First-principles data

PET-OMat-S (machine-learned potential) gives MoNbSi5Ti [P4/mmm] (remark: doubtful: it relaxed to a cell whose proportions differ from the given one's by over 8%) a V/N of 15 A^3/atom.
In the lab, Nb3Rh (Pm-3n) shows a volume of 16.73 Å³/atom (diffraction). r²SCAN predicts that Nb3Rh [Pm-3n] has a V/N of 17 A^3/atom.